Computed values

Th2RhAuPb2 [P63mc] was studied in DFT-r2SCAN, where its volume equals 26.7 Å³/atom.

Within DFT-r2SCAN, FeV2Se4 [I41md, #109] is found to have a volume of 21.0 Å³/atom.

Within DFT-r2SCAN, NbBeC [P-6m2, #187] is found to have a volume of 9.4 Å³/atom.

Within DFT-r2SCAN, LiYS2 [Pnma, #62] is found to have a volume of 20.5 Å³/atom.

KBiHf2O6 [P21/m, #11] was studied in DFT-PBE, where its volume equals 14.0 Å³/atom.

Within DFT-PBE, NiAl2 [I4/mcm, #140] is found to have a volume of 14.0 Å³/atom.

Within DFT-r2SCAN, Gd2C6P [P-3m1] is found to have a volume of 13.3 Å³/atom.

When Na2CaSiO4 (P213) is measured, the volume is 13.08 Å³/atom (diffraction). Within DFT-r2SCAN, Na2CaSiO4 [I-4] is found to have a volume of 14.2 Å³/atom.

TmNiBi [F-43m, #216] was studied in DFT-r2SCAN, where its volume equals 21.5 Å³/atom.

Li5Ga4 [P-3m1] was studied in DFT-r2SCAN, where its volume equals 14.8 Å³/atom.

Within DFT-PBE, Cd2AuGaO4 [P-3m1, #164] is found to have a volume of 13.9 Å³/atom.

Within r2SCAN+rVV10, Re3S2Br5 [R3] is found to have a volume of 29.2 Å³/atom.